{"compound": "monoclinic ordered Al0.5Ga1.5O3", "space_group": "Cm, #8", "method": "GLLB-SC", "computed electronic band gap [eV]": 4.8, "experimental value": "Al0.5Ga1.5O3 (alloy, monoclinic beta, C2/m): band gap 5.15 eV (film, XPS energy loss onset)"}
{"compound": "beta-InGaO3", "system": "(100)-oriented surface, thickness t = 19.0 Å", "method": "GGA-PBEsol", "⟨d_NN⟩ [Å]": 1.906, "distance between the top and bottom atomic planes of the slab [Å]": 17.01, "shortest interatomic distance d_min [Å]": 1.824}
{"compound": "trigonal ordered In0.5Al0.5P", "space_group": "P3m1, #156", "system": "(11-20)-oriented surface, thickness t = 6.0 Å", "method": "DFT-LDA", "remark": "doubtful: it includes the strain energy of another functional's geometry", "surface energy σ [J m-2]": 0.9}
{"compound": "Sr2HfZrO6", "space_group": "I4/m", "method": "GGA-PBE", "remark": "doubtful", "hole effective mass (harmonic mean over directions) [m_e]": 2.361}
{"compound": "orthorhombic Be3ZnO4", "space_group": "Amm2, #38", "system": "(010)-oriented surface, thickness t = 10.2 Å", "method": "GGA-PBE", "work function [eV]": 4.6}
{"compound": "rhombohedral In2Te3", "space_group": "R-3m, #166", "method": "vdW-DF-cx", "computed electronic band gap [eV]": 0.0, "experimental value": "In2Te3 (F-43m): band gap 1.04 eV (298 K, indirect)"}
{"compound": "trigonal ordered TiS0.5SeTe0.5", "space_group": "P-3m1, #164", "method": "DFT-LDA", "DOS within ~0.4 eV of E_F [states/eV per atom]": 0.631}
{"compound": "monoclinic PdNiGe2", "space_group": "P21/m, #11", "system": "(010)-oriented surface, thickness t = 7.1 Å", "method": "GGA-PBE", "DOS within ~0.2 eV of E_F [states/eV per atom]": 0.495}
{"compound": "hexagonal CoAg", "space_group": "P-6m2, #187", "method": "GGA-PBE", "mean atomic volume [Å^3/atom]": 15}
{"compound": "Hg5STe4", "space_group": "R3m", "system": "Cl substituting for Te (site 3 of 4), 8.33% Cl", "method": "TPSS", "remark": "doubtful", "DOS within ~0.4 eV of E_F [states/eV per atom]": 0.105}
{"compound": "Ga2AlP2As", "space_group": "P3m1", "system": "(11-20) surface, 7.8 Å film", "method": "GGA-PBEsol", "electron affinity [eV]": 4.3}
{"compound": "monoclinic Ga3Te2Se", "space_group": "Cm, #8", "system": "2D form, 2 monolayers", "method": "HSE06@PBE", "computed minimum direct band gap [eV]": 1.867, "experimental value": "Ga3Te2Se (alloy, C2/m): band gap 1.78 eV (nanostructure, room-temperature photoluminescence)"}
{"compound": "rhombohedral ordered Cd0.25Zn0.75O", "space_group": "R3m, #160", "system": "N replacing O (site 4 of 4), doped with 25% nitrogen", "method": "GGA-PBE", "remark": "doubtful", "net spin magnetization integrated over the cell [Bohr magnetons]": 0.146, "max. atomic spin moment m_s [Bohr magnetons]": 0.066}
{"compound": "tetragonal CaBeZnGe2", "space_group": "P4/nmm, #129", "method": "DFT-LDA", "DOS within ~0.2 eV of E_F [states/eV per atom]": 0.178}
{"compound": "orthorhombic FeNiB2", "space_group": "Pmn21, #31", "method": "r²SCAN", "mean atomic volume [Å^3/atom]": 8}
{"compound": "monoclinic Cd5HgSe3Te3", "space_group": "Cm, #8", "method": "PET-OMat-S+D3(BJ) (machine-learned potential)", "mean atomic volume [Å^3/atom]": 32}
{"compound": "low cristobalite (SiO2)", "system": "(100)-oriented surface, thickness t = 5.0 Å", "method": "GGA-PBEsol", "ionisation energy [eV]": 8.6, "experimental value": "SiO2 (amorphous): ionisation energy 9.4 eV"}
{"compound": "monoclinic ordered Hf0.5Zr0.5O2", "space_group": "P21/m, #11", "method": "GGA-PBEsol", "computed electronic band gap [eV]": 4.3}
{"compound": "rhombohedral ordered In0.4Ga0.4Al0.2As", "space_group": "R3m, #160", "method": "PET-OMAD-S (machine-learned potential)", "remark": "without LO-TO splitting", "highest-frequency Γ mode without LO–TO splitting [cm-1]": 354}
{"compound": "monoclinic ordered GaTe0.25Se0.25S0.5", "space_group": "Cm, #8", "system": "2D form, 2 monolayers", "method": "HSE06@PBE", "remark": "doubtful", "ionisation energy [eV]": 6.0}
{"compound": "corundum-type Tl2O3", "system": "neutral native Tl interstitial, supercell size: 30 atoms", "method": "revPBE", "computed E_gap (HOMO-LUMO) [eV]": 0.000}
{"compound": "alpha-Al2O3", "system": "neutral Al vacancy, supercell size: 40 atoms", "method": "GGA-PBEsol", "average displacement of first-nearest-neighbor atoms away from the defect site [Å]": 0.154, "maximum host-atom displacement [Å]": 0.209}
{"compound": "Ca2Au2Pb", "space_group": "P4/mbm", "system": "(100) surface, 11.9 Å film", "method": "WC", "remark": "doubtful", "DOS within ~0.2 eV of E_F [states/eV per atom]": 0.491}
{"compound": "Sc2InN3", "system": "(001) film, about 10 Å thick ({110} on the underlying cubic axes)", "method": "HSE", "computed electronic band gap [eV]": 1.6}
{"compound": "orthorhombic ordered Ga0.5Al0.5As", "space_group": "Pmc21, #26", "method": "GGA-PBE", "a-axis lattice constant [Å]": 4.061, "b lattice parameter [Å]": 7.018, "c-axis length [Å]": 6.674}
{"compound": "rhombohedral NaLi2AgCl4", "space_group": "R3m, #160", "method": "GGA-PBE", "hole effective mass (harmonic mean over directions) [m_e]": 2.969}
{"compound": "monoclinic HfSiO4", "space_group": "P21/c, #14", "system": "(001)-oriented surface, thickness t = 5.0 Å", "method": "GGA-PBE", "electron affinity [eV]": 2.8}
{"compound": "monoclinic Ca8SCl15", "space_group": "Cm, #8", "system": "intermediate pair configuration", "method": "DFT-LDA", "remark": "doubtful: it includes the strain energy of another functional's geometry", "pair association energy (negative favors association) [eV]": -3.427}
{"compound": "tetragonal ordered Li2TiSi0.5Ge0.5O5", "space_group": "P-4m2, #115", "method": "GGA-PBE", "hole effective mass (harmonic mean over directions) [m_e]": 1.510}
{"compound": "HfSn3O8", "space_group": "I-42m", "method": "GGA-PBEsol", "computed electronic band gap [eV]": 1.5}
{"compound": "Al2SeS", "space_group": "P-6m2", "system": "neutral Al-on-S antisite, 32-atom cell", "method": "DFT-LDA", "remark": "doubtful", "net spin magnetization integrated over the cell [Bohr magnetons]": 0.003, "max. atomic spin moment m_s [Bohr magnetons]": 0.000}
{"compound": "monoclinic HfGeO4", "space_group": "P21/m, #11", "method": "MACE-MPA-0+D3(BJ) (machine-learned potential)", "ΔE_f [eV/atom]": -2.7}